| Crystal | Space group | System | Functional | Remark | Computed energy band gap [eV] | measured |
|---|---|---|---|---|---|---|
| TiAl3Cu12 | Fmm2, orthorhombic | -1% uniaxial strain along [100] | DFT (r2SCAN) | - | 0.00 | - |
| Bi2Sb4SeTe8 | Cm, monoclinic | +1.2% biaxial strain in the (001) plane | TPSSh | - | 0.54 | - |
| Zn2SbNi3O8 | R-3m, rhombohedral | - | DFT (r2SCAN) | not the ground state | 0.00 | - |
| Ti3Ru4Zn | R-3m | - | HISS | - | 0.00 | - |
| In2Al6AsPSb6 | Cm | -3% biaxial strain in the (001) plane | hybrid DFT (HSE06) | - | 0.64 | - |
| AgAlO2 | P63/mmc | +4.5% shear strain between [0001] and [11-20] | r²SCAN0 | doubtful: the k-points may have missed a band edge, or a crossing of bands | 3.94 | unstrained AgAlO2 (Pna21): band gap 2.95 eV (powder) |
| CsSrCO3F | P-6m2, hexagonal | -1% biaxial strain in the (11-20) plane | TASK | - | 6.96 | - |
| Au2GaPb2 | Cmc2_1, orthorhombic | - | DFT (r2SCAN) | - | 0.00 | - |